Computed values

[r2SCAN] MgCdS2 in R3m, +0.75% biaxial strain in the (0001) plane: atomic volume = 24.2 Å^3/atom
[GAM] In₂Al₂PSb₃ in R3m, No. 160: atomic volume = 31.6 Å^3/atom
[r2SCAN] LaRu₂In₂B in P4/mmm, No. 123: ρλ along the c-axis = 27.53 10⁻¹⁶ Ω m²
[LDA (VWN)] Ir₂ZnGa in P4/mmm, No. 123: average DOS within approximately ±0.2 eV of the Fermi level = 0.220 states/eV per atom
[MACE-MPA-0 (machine-learned potential)] Hf₃NbC₂N₂ in Pmm2, No. 25: atomic volume = 11.8 Å^3/atom
[r2SCAN] La₂O₃ in Pnma, No. 62: static k value = 38.3 [measured: La2O3 (P-3m1): static permittivity 30 (approximate)]
[r2SCAN] Pd₅Ag in P4/mmm, No. 123: ρ_ab (phonon-limited, 300 K) = 11.67 μΩ·cm, c-axis electron-phonon resistivity at 300 K = 15.26 μΩ·cm, EPC constant λ = 0.328, 300 K electron mean free path = 9.817 nm
[optB88-vdW] BaNiF₆ in R3̄m, No. 166: atomic volume = 13.7 Å^3/atom
[rev-vdW-DF2] TiNbWAl9 in Fmm2: E_f = -0.34 eV per atom
[LDA] Ca₂Al₂Se₅ in P3̄m1, No. 164, +1.5% biaxial strain in the (0001) plane (remark: without LO-TO splitting): highest-frequency Γ mode without LO–TO splitting = 465 cm-1
[r2SCAN] BaSrTlTaO₆ in F4̄3m, No. 216: atomic volume = 14.7 Å^3/atom
[PBEsol] Pb2SnSTe2 in P-3m1: effective mass of electrons = 0.13 mₑ
[BEEF-vdW] NaAlSe₂ in R3̄m, No. 166: E_f = -0.99 eV per atom
[PBEsol] TaPd₅ in Cmmm, No. 65: lowest Γ-point phonon frequency excluding acoustic modes (imaginary reported as negative) = 108.6 cm-1
[HSE12] Hf₂TiSe₆ in C2/m, No. 12: theoretical energy band gap = 0.92 eV
[r2SCAN+rVV10] GaAlSeS in P3m1, -3% biaxial strain in the (0001) plane, other dimensions held: total energy per atom referenced to zero strain = 19.86 meV per atom, mean in-plane normal stress in the tension-positive convention = -4.832 GPa
[SevenNet-l3i5 (machine-learned potential)] Co₂In₃ in P3̄m1, No. 164: E_f = 0.02 eV per atom
[r2SCAN] ZnPb3S3Se in R3m (remark: doubtful: the cell's symmetry or starting geometry may have kept it from a lower structure): theoretical smallest direct gap = 0.754 eV
[PET-OMat-S (machine-learned potential)] BaLa in P3̄m1, No. 164: atomic volume = 47.7 Å^3/atom
[LDA] InSnSb in P3m1, No. 156: atomic volume = 27.8 Å^3/atom
[r2SCAN] GaPOS₃ in P1, No. 1, +2.4% uniaxial strain along [001], other dimensions held (remark: without LO-TO splitting): highest-frequency Γ mode without LO–TO splitting = 983 cm-1
[PBEsol] NbTaAl₁₀ in P312, No. 149: intrinsic resistivity at 300 K = 59.5 μΩ·cm
[mBEEF] Bi₂InS₄Cl in C2/m, No. 12: theoretical energy band gap = 2.12 eV
[PBEsol] AuCu₂In in Pmmm, No. 47, on the lattice of AuAg2In: average DOS within approximately ±0.2 eV of the Fermi level = 0.317 states/eV per atom, Fermi-surface average of v_F = 11.03 10⁵ m/s, Drude plasma energy ħω_p averaged over directions = 8.121 eV, bulk resistivity × MFP, directional mean = 8.892 10⁻¹⁶ Ω m²
[AM05] RbNaMgO₂ in C2/c, No. 15, at 20 GPa: theoretical smallest direct gap = 4.045 eV
[GW (G₀W₀@PBE)] β-cristobalite SiO₂ in I4̄2d, No. 122, +4.5% biaxial strain in the (110) plane, other dimensions held: theoretical smallest direct gap = 8.485 eV [measured: unstrained SiO2 (P42/mnm): optical gap 8.75 eV (single crystal, 290 K, optical absorption threshold)]
[M05-2X] InAl3P3Sb in Amm2: theoretical energy band gap = 2.54 eV
[HSE06] bcc Ta, +2.4% uniaxial strain along [111], other dimensions held: theoretical energy band gap = 0.00 eV [measured: unstrained Ta (Im-3m): band gap 0 eV (a metal, no gap)]
[HSE06] TaNi in P4/nmm, No. 129, +1.5% biaxial strain in the (001) plane, other dimensions held: theoretical energy band gap = 0.00 eV
[PBEsol] NbMoVCrC2 in P4mm: theoretical energy band gap = 0.00 eV
[CHGNet 0.3.0 (machine-learned potential)] Y₂ZnIn in Fm3̄m, No. 225, +1% biaxial strain in the (110) plane: lowest Γ-point phonon frequency excluding acoustic modes (imaginary reported as negative) = 47.86 cm-1
[PET-OMAD-S (machine-learned potential)] ScInN₂ in Pmmn, No. 59: bulk modulus = 177 GPa